Computed values

| Compound | Space group | System | Theory | Remark | Result | measured |
|---|---|---|---|---|---|---|
| CsMgAuSe2 | Cmme | in the unit cell of CsMgAuTe2 | AM05 | - | calculated bandgap energy 1.94 eV | - |
| SrCaO4 | C2 | +3% biaxial strain in the (001) plane, other dimensions held | DFT (LDA) | - | calculated bandgap energy 2.81 eV | - |
| Zn3Se2Te | Imm2 | ε_biax = -3% in the (001) plane | LC-ωPBE | - | calculated bandgap energy 6.70 eV | - |
| Sc2AuAg | P4/mmm | - | MACE-MPA-0 (machine-learned potential) | - | formation energy from the elements -0.55 eV atom⁻¹ | - |
| Cs2Al2P2S | C2/m | ε_biax = +2% in the (001) plane | PET-OMat-S (machine-learned potential) | - | elastic strain energy 4.791 meV per atom; mean in-plane stress σ_∥ (positive = tensile) 1.296 GPa | - |
| Pt3GeSi2 | C222 | - | DFT (r2SCAN) | doubtful | formation energy from the elements -0.38 eV atom⁻¹ | - |
| Rb2CdI3Cl | Immm | - | DFT-PBEsol | - | calculated lowest direct band-gap energy E_dir 2.123 eV | - |
| Ta2AsPO10 | P-4m2 | - | hybrid DFT (HSE06) | - | calculated bandgap energy 5.19 eV | - |
| NSe | C2/c | under 1 GPa pressure | HSE06+D3(BJ) | - | V/N 16.4 Å3/atom | - |
| B3P2Sb | P3m1 | ε_biax = -1% in the (0001) plane | DFT (r2SCAN) | - | strain along the (0001) plane normal 0.219 % | - |
| Mg4SnZnO6 | C2/m | - | DFT-PBEsol | - | lowest ω_opt(Γ) (< 0 if imaginary) -84.37 1/cm; ε_∞ (isotropic average) 5.384; polarization-averaged long-wavelength refractive index 2.320 | - |
| Hf2RhNiCu2Al2 | P-4m2 | - | SG4 | - | V/N 14.5 Å3/atom | - |
| Ta2Nb4CN2 | C2 | - | r²SCAN+SOC | - | V/N 13.5 Å3/atom | - |
| K2TlInI4 | P2/m | - | DFT (r2SCAN) | - | calculated bandgap energy 3.00 eV | - |
| BaS | P6_3/mmc | - | WC | doubtful: it includes the strain energy of another functional's geometry | formation energy from the elements -2.09 eV atom⁻¹ | BaS (Fm-3m): formation enthalpy = -110 kcal/mol (298 K) |
| In2ScTi5Ag4 | I4/mmm | - | DFT (r2SCAN) | doubtful: the cell and its end members may not have kept one structure | E_mix (ref. InSc3Ag2 and InTi3Ag2, both P4/mmm) 23.94 meV per atom | - |
| alpha-Bi2SeO5 | Aem2 | +1.6% biaxial strain in the (100) plane | r²SCAN+D3(BJ) | - | length of lattice vector a 11.20 Å; unit-cell edge length b 16.53 Å; lattice parameter c 5.568 Å; density 7.433 g cm⁻³; average nearest-neighbor distance ⟨d_NN⟩ 1.930 Å; minimum first-shell distance around O 1.693 Å | Bi2SeO5 (Aem2): a = 11.425, b = 16.244, c = 5.487 Å (293 K, diffraction, on the paper's own axes) |
| Hf4N2AsSb | P-6m2 | - | mBEEF | - | V/N 15.5 Å3/atom | - |
| ZrNb3C2N2 | P3m1 | - | DFT (r2SCAN) | - | formation energy from the elements -0.81 eV atom⁻¹ | - |
| Cu2CdTiS4 | I-42m | - | N12 | - | elastic constant C33 94.02 GPa; elastic constant C44 25.80 GPa; Voigt-Reuss-Hill Poisson ratio ν_VRH 0.374; polycrystalline longitudinal sound velocity 4.888 km s⁻¹; transverse sound velocity v_t of the polycrystalline aggregate 2.195 km s⁻¹; elastic-constant Debye temperature T_D 273.1 K | - |
| Mg5ZnTeS2Se3 | P1 | - | PET-OMat-S+D3(BJ) (machine-learned potential) | - | transverse sound velocity v_t of the polycrystalline aggregate 2.196 km s⁻¹; elastic-constant Debye temperature T_D 251.6 K | - |
| ZrGe | Cmcm | ε_biax = -1.5% in the (001) plane | OFR2 | - | V/N 18.2 Å3/atom | - |
| FeCo3Sn8 | P422 | - | PET-OMat-S (machine-learned potential) | - | transverse sound velocity v_t of the polycrystalline aggregate 2.372 km s⁻¹; elastic-constant Debye temperature T_D 295.2 K | - |
| LuScAu2O6 | P2/m | ε_biax = +3% in the (100) plane | r²SCAN+SOC | - | elastic strain energy 25.80 meV per atom; mean in-plane stress σ_∥ (positive = tensile) 9.846 GPa | - |